How well do first-principles methods describe GdAgGe (P-62m)?

Volume: lab: 20.92 Å³/atom (diffraction) | calculated: DFT-HSE06 21.28 Å³/atom; HSE06+D3 20.02 Å³/atom; optB88-vdW 21.33 Å³/atom; HSEsol 20.53 Å³/atom; LAK 22.28 Å³/atom; DFT-PBE 21.46 Å³/atom; DFT-PBEsol 20.34 Å³/atom; DFT-r2SCAN 21.1 Å³/atom; r2SCAN+rVV10 20.78 Å³/atom; rev-vdW-DF2 20.98 Å³/atom; vdW-DF-cx 20.5 Å³/atom; PBE0 21.26 Å³/atom; DFT (LDA) 19.67 Å³/atom; r2SCANh 21.1 Å³/atom
Lattice constant a: lab: 7.165 Å (diffraction); 7.17 Å (hexagonal ZrNiAl-type, single crystal, 300 K, powder XRD); 7.154 Å (single crystal, single-crystal X-ray diffraction) | calculated: DFT-PBE 7.231 Å; PBE0 7.208 Å; r2SCANh 7.185 Å; DFT-HSE06 7.201 Å; DFT-r2SCAN 7.19 Å; BEEF-vdW 7.306 Å; RPBE 7.32 Å; LAK 7.33 Å; revPBE 7.295 Å; optB88-vdW 7.229 Å; DFT-PBEsol 7.086 Å; r2SCAN+D4 7.162 Å; DFT (LDA) 7.003 Å; HSE06+D3 7.041 Å
Lattice constant c: lab: 4.234 Å (diffraction); 4.237 Å (single crystal, single-crystal X-ray diffraction); 4.241 Å (hexagonal ZrNiAl-type, single crystal, 300 K, powder XRD) | calculated: DFT (LDA) 4.167 Å; BLYP 4.311 Å; PBE+D3 4.214 Å; r2SCANh 4.248 Å; DFT-PBE 4.266 Å; RPBE 4.306 Å; vdW-DF-cx 4.209 Å; DFT-r2SCAN 4.24 Å; AM05 4.212 Å; rev-vdW-DF2 4.227 Å; HSEsol 4.226 Å; DFT-PBEsol 4.21 Å; PBE0 4.254 Å; DFT-HSE06 4.264 Å